Simulation summary

## copper hafnium vanadium oxide (CuHf$_{3}$V$_{8}$O$_{24}$) (No. 2)
HSE06 results
maximum local magnetic moment: 0.73 μB
magnetization: 0.07 T
energy of the lowest non-ferromagnetic order relative to the ferromagnetic state: -15 meV per magnetic atom

## CuZnPS$_{4}$ (No. 82)
r2SCAN results
shear elastic modulus: 28 GPa
modulus of elasticity: 71 GPa

## calcium nickel zinc germanide (CaNi$_{8}$Zn$_{11}$Ge$_{4}$) (No. 44)
r2SCAN+rVV10 results
bulk modulus: 131 GPa

## Cd$_{2}$O(OH)F (No. 166)
HSE06+D3 results
heat of formation: -1.35 eV atom⁻¹

## Co2HfGe (Fm-3m)
r2SCAN results
mean atomic volume: 13.5 Å³ per atom

## Co3Ga (P63/mmc)
r2SCAN results
maximum local magnetic moment: 1.77 μB
magnetization: 1.27 T
magnitude of the spin polarisation P at the Fermi energy: 73 %

## potassium strontium copper oxide (KSr$_{2}$CuO$_{3}$) (No. 51)
r2SCAN results
mean atomic volume: 17.5 Å³ per atom

## ScCoGa4Ge (P4/mmm)
r2SCAN results
crystal density: 6.77 g cm⁻³
cohesive energy E$_{c}$: 3.79 eV atom⁻¹
density of states at the Fermi level: 0.372 per eV per atom

## ε-bismuth(III) oxide (No. 56)
PBEsol results
bulk modulus: 27 GPa
experiment: Bi2O3 (alpha, monoclinic, P21/c): bulk modulus 85.4 GPa (powder, 300 K, high-pressure synchrotron XRD)

## NaSbS$_{2}$ (sodium antimony disulfide) (No. 146)
r2SCAN results
heat of formation: -0.71 eV atom⁻¹

## Al12Hf35N25 (C2/m)
r2SCAN results
mean atomic volume: 13.7 Å³ per atom

## neodymium nickel germanide (NdNiGe) (No. 109), (1 1 2) face
RPBE results
C adsorption energy (RPBE): 2.45 eV

## rhenium cobalt phosphide (ReCoP) (No. 62)
r2SCAN results
magnetic moment: 0.32 Bohr magnetons per atom

## Cd$_{2}$TeS (No. 122)
r2SCAN results
crystal density: 5.34 g cm⁻³
energy relative to the most stable decomposition products: 22 meV/atom
cohesive energy E$_{c}$: 2.51 eV atom⁻¹

## BaSnO3 (P63/mmc), (10-10) surface
r2SCAN results
surface energy σ: 1.24 J/m²

## YAsS (No. 64)
r2SCAN results
mean atomic volume: 20.8 Å³ per atom

## RbSr5Cr8P8 (Amm2)
r2SCAN+rVV10 results
shear elastic modulus: 19 GPa
modulus of elasticity: 48 GPa

## HfMoO4 (P21/c)
r2SCAN results
heat of formation: -2.88 eV atom⁻¹

## GeSi7 (Pmn21)
HSE06 results
calculated E$_{g}$ (direct): 0.93 eV
calculated fundamental gap including spin–orbit effects: 0.82 eV
crystal density: 2.74 g cm⁻³
energy relative to the most stable decomposition products: 18 meV/atom

## Ti-Ta-Mo compound TiTaMo (No. 156), (0001) face
r2SCAN results
surface energy σ: 2.61 J/m²

## KLiAgSbS4 (P-421m)
r2SCAN+rVV10 results
bulk modulus: 34 GPa

## Ca$_{2}$LaCd$_{2}$Ge$_{2}$O$_{8}$(AsO$_{4}$) (No. 142)
r2SCAN results
heat of formation: -2.29 eV atom⁻¹

## strontium molybdenum sulfide (SrMo$_{3}$S$_{4}$) (No. 2)
r2SCAN+rVV10 results
heat of formation: -1.15 eV atom⁻¹

## lithium cadmium zinc telluride (LiCdZnTe$_{3}$) (No. 164)
r2SCAN+rVV10 results
heat of formation: -0.48 eV atom⁻¹

## Mn-Al compound Mn$_{2}$Al$_{3}$ (No. 139)
r2SCAN results
heat of formation: -0.26 eV atom⁻¹
experiment: Mn2Al3 (phase not stated): formation enthalpy -15.3 kcal/mol (298 K)

## Pd-Ga compound Pd$_{3}$Ga (No. 194), (20$\bar{2}$1) face
r2SCAN results
surface energy σ: 1.36 J/m²

## barium cadmium hafnium oxide (Ba$_{2}$CdHfO$_{5}$) (No. 51)
r2SCAN results
heat of formation: -2.87 eV atom⁻¹

## neodymium nickel oxide (Nd$_{2}$NiO$_{4}$) (No. 138)
r2SCAN+U results
remark: 4f levels left out
calculated bandgap: 2.56 eV

## RaAg2SnS4 (Ama2)
r2SCAN results
mean atomic volume: 26.9 Å³ per atom

## CuAl2-type dichromium boride, (1 0 1) face, without spin polarization
r2SCAN results
surface energy σ: 3.67 J/m²

## monoclinic barium bismuthate (No. 12)
HSE06 results
calculated E$_{g}$ (direct): 2.03 eV
calculated fundamental gap including spin–orbit effects: 0.81 eV
crystal density: 7.97 g cm⁻³
energy relative to the most stable decomposition products: -15 meV/atom
experiment: BaBiO3 (orthorhombic): density 7.88 g/cm³

## hafnium niobium carbide (HfNb$_{2}$C$_{2}$) (No. 71)
r2SCAN results
magnetic moment: 0.00 Bohr magnetons per atom